zirconium orthogermanate (#12) | DFT-PBEsol | average volume per atom 13.0 A^3/atom [lab value: ZrGeO4 (I41/a): volume = 10.41 Å³/atom (diffraction)]
Ga4GeAs2Se (#121) | optB88-vdW | calculated bandgap energy 0.00 eV